First-principles data

Calculations on phosphorus triiodide (PI3) (R-3) with r2SCAN+D3(BJ) yield an electron effective mass of 0.79 m_e.
With r2SCAN+rVV10, we obtain for Ni2Cu2N (P4/mmm) (uniaxially strained by -0.8% along [110]) (remark: doubtful) an electronic DOS in a window of about ±0.2 eV centered on the Fermi energy of 0.412 states/eV per atom and a spin polarisation of the electronic states near the Fermi level of -42.19 %.
With GFN1-xTB (tight binding), we obtain for ordered Ga0.75Al0.25N (Cm) (biaxial ε_∥ = +2%, (100) plane) an average volume per atom of 13.2 Å³/atom.
With PBE, we obtain for Ca2ScNbO6 (Pmm2) a ΔE_f of -3.01 eV atom⁻¹.
Calculations on WSeTe (P-6m2) with rev-vdW-DF2 yield an average volume per atom of 22.9 Å³/atom.
Calculations on Zn3S2Te (P3m1) (biaxial ε_∥ = -2%, (0001) plane) with LDA (remark: doubtful: the gap is so narrow that the bands may be crossed or inverted) yield a calculated min. direct gap of 0.123 eV.
Calculations on NiHgF3 (Pm-3m) (spin-polarized, FM) with PBEsol yield an a-axis lattice constant of 4.000 Å, a theoretical density of 8.207 g/cm3 and a mean distance to the closest neighbouring atom of 2.166 Å.
With PET-MAD-S 1.6 (machine-learned potential), we obtain for BaCd2Sb2 (P-3m1) (in the unit cell of BaCd2As2) a c44 of 13.19 GPa and a polycrystalline Poisson's ratio ν (Hill average) of 0.384.
With MACE-MPA-0 (machine-learned potential), we obtain for MoNbWC3 (P3m1) an average volume per atom of 10.8 Å³/atom.
Calculations on Mg3HgZn2O6 (P3m1) with HSE03 yield a calculated min. direct gap of 1.061 eV.
With r2SCAN, we obtain for half-Heusler LuNiBi (F-43m) an average volume per atom of 21.5 Å³/atom.
Calculations on NbW3S7Se (Cm) with vdW-DF2 yield an electronic DOS in a window of about ±0.4 eV centered on the Fermi energy of 0.237 states/eV per atom.
With HSE06@PBE, we obtain for a free-standing 2D crystal of sodium hexachloroniobate (NaNbCl6) (in-plane ε_xx = ε_yy = +1.5%) an electron affinity (EA) of 4.66 eV.
With PBEsol, we obtain for rock-salt TiC (Fm-3m) (remark: without LO-TO splitting) a maximum zone-center phonon frequency (no LO-TO splitting) of 542 cm^-1.
With PBE+D3(BJ), we obtain for melonite (nickel ditelluride) (biaxial ε_∥ = -1.5%, (10-10) plane) a lowest optical-branch frequency at the BZ center (negative for an imaginary mode) of 82.60 cm^-1.
Calculations on aluminum nitride (AlN) with LDA yield an ε(0) of 8.4. As measured, AlN (P63mc) has a static permittivity of 8.8 (298 K).
Calculations on In3ScO6 (R3) (biaxial ε_∥ = -3%, (0001) plane) with PBE yield a mean biaxial stress (tension positive) of -9.462 GPa.
Calculations on TaReS2Te2 (Imm2) (biaxial ε_∥ = +1.5%, (010) plane) with SevenNet-0 (machine-learned potential) (remark: doubtful: it relaxed to a cell whose proportions differ from the given one's by over 8%) yield an average volume per atom of 23.8 Å³/atom.
Calculations on HfTi2VSi8 (Pm) with r2SCAN yield an electronic DOS in a window of about ±0.4 eV centered on the Fermi energy of 0.371 states/eV per atom.
With PW91, we obtain for LaRhSi3 (I4mm) a calculated energy band gap of 0.00 eV. Measurements on it find a band gap of 0 eV (a metal, no gap).
Calculations on BaHfFe2Si2 (P4mm) (+1.6% biaxial strain in the (100) plane, other dimensions held) with PBE yield an electronic DOS in a window of about ±0.2 eV centered on the Fermi energy of 0.777 states/eV per atom, an energy difference ΔE with respect to the unstrained lattice of 4.412 meV atom⁻¹ and a mean biaxial stress (tension positive) of 2.144 GPa.
Calculations on GeAl2Te4 (R-3m) with r2SCAN+rVV10 yield an electronic DOS in a window of about ±0.2 eV centered on the Fermi energy of 0.409 states/eV per atom.
Calculations on beta-tin Si (I41/amd) (+1.5% uniaxial strain along [110]) with GFN1-xTB (tight binding) yield an electronic DOS in a window of about ±0.2 eV centered on the Fermi energy of 0.531 states/eV per atom, an average Fermi velocity of 8.149 10⁵ m/s, an energy difference ΔE with respect to the unstrained lattice of 2.219 meV atom⁻¹ and a uniaxial tensile stress (negative in compression) of 2.951 GPa.
With LDA, we obtain for PdTeSe (P3m1) a ΔE_f of -0.37 eV atom⁻¹.
Calculations on CaNi2 (Fd-3m) (in the unit cell of CaPd2) with LDA yield a magnetic moment of 0.08 Bohr magnetons per atom.
Calculations on NbTi3O8 (Pmm2) with PBEsol yield a largest O–ligand distance in the first coordination shell of 2.035 Å.
Calculations on Pd3Cu (Cmmm) (biaxially strained by +1.6% in the (001) plane, cell otherwise fixed) with PBEsol yield an electronic DOS in a window of about ±0.2 eV centered on the Fermi energy of 1.153 states/eV per atom, an average Fermi velocity of 3.249 10⁵ m/s and a mean biaxial stress (tension positive) of 6.425 GPa.
With PBE, we obtain for H2PbCo2As2O10 (C2/m) an average distance from the Co site to its 6 nearest neighbors of 1.931 Å.
With PBEsol, we obtain for CaCuSe2 (P4/mmm) (remark: doubtful) an electronic DOS in a window of about ±0.2 eV centered on the Fermi energy of 0.303 states/eV per atom and an average Fermi velocity of 6.896 10⁵ m/s.
With PBE+U, we obtain for AgCuFeO2 (Pnma) an a-axis lattice constant of 8.544 Å, a cell parameter along the b axis of 3.057 Å and a c-axis lattice parameter of 10.27 Å.
With CHGNet 0.3.0 (machine-learned potential), we obtain for B1 lead telluride (uniaxially strained by +0.75% along [111]) an energy difference ΔE with respect to the unstrained lattice of 0.080 meV atom⁻¹ and a uniaxial tensile stress (negative in compression) of 0.097 GPa.
With GFN1-xTB (tight binding), we obtain for ordered Ga0.4Al0.6P0.6As0.4 (R3m) (biaxial ε_∥ = -0.75%, (0001) plane) an energy difference ΔE with respect to the unstrained lattice of 1.126 meV atom⁻¹ and a mean biaxial stress (tension positive) of -1.100 GPa.